First-principles data

formula	symmetry	case	functional	remark	result	expt.
AgInSe$_4$Zn$_2$	I-42m	-	vdW-DF3-opt2	doubtful: it includes the strain energy of another functional's geometry	formation energy per atom -0.5 eV/atom	-
Co$_2$CsP$_2$	I4/mmm	under uniaxial strain of -1.6% in the [001] direction	HSE06	-	theoretical E$_g$ 0.0 eV	-
OSn	P6$_3$mc	-	vdW-DF2	-	average volume per atom 23 Å3/atom	OSn (P4/nmm): volume 17.46 Å³/atom (diffraction)
MgTi2Ir3	P4/mmm	-	r2SCAN	-	mass density 12.87 g/cm³; average nearest-neighbor distance ⟨d$_{NN}$⟩ 2.646 Å; unit cell dimension a 2.998 Å; c 10.00 Å; avg. NN distance at the Mg site (12 neighbors) 2.851 Å	-
cubic BaCl2	Fm-3m	-	r2SCAN	-	frequency of the highest optical mode at Γ in the computed cell 191.4 cm^-1	-
L12 ZrAl3	Pm-3m	-	vdW-DF3-opt1	-	mean density of states in a window of roughly ±0.2 eV centred on E$_F$ 0.461 states/eV per atom; Fermi-surface average of v$_F$ 7.056 10⁵ m/s	-
ordered PdSi$_{0.5}$Ge$_{0.5}$S$_3$	Cm	-	LDA	doubtful: it includes the strain energy of another functional's geometry	formation energy per atom -0.5 eV/atom	-
F$_6$KSb	Fm-3m	-	HLE16	-	electron effective mass 2.45 m_0	-
thortveitite (O$_7$Sc$_2$Si$_2$)	C2/m	+1.2% biaxial strain parallel to (001)	PBEsol	-	static k value 11	-
ZnSi3	P-6m2	-	BEEF-vdW	-	formation energy per atom 0.5 eV/atom	-
ordered In$_{0.75}$Ga$_{0.25}$Te$_{0.25}$Se$_{0.25}$S$_{0.5}$	Pm	-	PBEsol	doubtful: it relaxed to a cell whose proportions differ from the given one's by over 8%	bulk modulus 34 GPa	-
chalcopyrite CuGaS2	I-42d	-	B1WC	-	theoretical E$_g$ 2.0 eV	band gap 2.53 eV (chalcopyrite, 298 K, direct)
gray Se	-	-0.75% biaxial strain parallel to (10-10)	r2SCAN+D3(BJ)	-	elastic strain energy 0.445 meV atom⁻¹; average in-plane stress (σ$_{xx}$ + σ$_{yy}$)/2 (tensile > 0) -0.350 GPa	-
O$_4$V$_3$	I4/mmm	-	PBEsol	doubtful	theoretical E$_g$ 0.0 eV	-
AgBa$_2$Br$_6$Rb	R3	-	MACE-MPA-0 (machine-learned potential)	without LO-TO splitting	ω$_{max}$(Γ) 127 cm^-1	-
GaPt$_2$SrZn	I-4m2	-	r2SCAN	-	basal-plane resistivity due to electron-phonon scattering at 300 K 13.70 μΩ·cm; phonon-limited resistivity along the c axis at 300 K 17.18 μΩ·cm; e-ph coupling constant 0.401; average distance an electron travels between collisions at 300 K 9.264 nm	-
CoNPdZn$_2$	P4/mmm	-	PBEsol	without LO-TO splitting	ω$_{max}$(Γ) 813 cm^-1	-
CMgNiRh$_2$	P4/mmm	-1.6% biaxial strain parallel to (110)	MACE-MPA-0 (machine-learned potential)	-	average volume per atom 12 Å3/atom	-
CaClCsS	R3m	-	optPBE-vdW	-	lowest zone-center optical phonon frequency (negative if imaginary) 71.62 cm^-1	-
Nb5Sn	Cmmm	-	HSE06	-	bulk modulus 176 GPa	-
AlIn$_2$La	P4/mmm	-	HSE06	-	formation energy per atom -0.5 eV/atom	-
Ga$_2$MnNi$_3$	P-3m1	-	OFR2	-	total magnetic moment per atom 0.7 μ_B/atom	-
CuBi2MnO6	C2/m	-	PBEsol	not the ground state; without LO-TO splitting	ω$_{max}$(Γ) 621 cm^-1	-
In$_2$O$_3$	P6$_3$/mmc	-	LC-ωPBE+SOC	-	theoretical minimum direct band gap 8.159 eV	In2O3 (cubic bixbyite, Ia-3): band gap 2.7 eV (single crystal, photoemission)